Simulation summary

- TaPt (P4/nmm), (110) surface, 9.4 Å film: SCAN+rVV10 work function 4.9 eV
- MgAgBi (110) (F-43m, #216), 7.0 Å thick film: r²SCAN work function 4.1 eV
- Mo2GaC (11-20) (R3m, #160), 9.0 Å thick film: r2SCAN+D3(BJ)+SOC work function 4.0 eV
- trinickel aluminide (100) (Pmmn, #59), 8.1 Å thick film: GGA-PBEsol work function 5.0 eV
- TiNiSnS3 (P2_1/m, #11), 2D form, 1 monolayer: r2SCAN+rVV10 work function 4.1 eV
- YbPt2B (11-20) (P6_222, #180), 3.6 Å thick film: r²SCAN work function 3.7 eV
- Mn2CoZn (110) (P4mm, #99), 6.0 Å thick film: HSE (remark: doubtful) work function 4.6 eV
- FeSi2 (P4/mmm), (110) surface, 7.6 Å film: DFT-LDA work function 5.1 eV; vs lab value: FeSi2 (Cmce): work function 4.7 eV (film, ultraviolet photoelectron spectroscopy)